Simulation summary

CsCl-type MgDy by PBEsol => volume per atom 27 A^3/atom [measured: volume = 27.13 Å³/atom (diffraction)]
WMo2N3 in No. 194 by PET-MAD-S 1.6 (machine-learned potential) => ΔE_f -0.4 eV per atom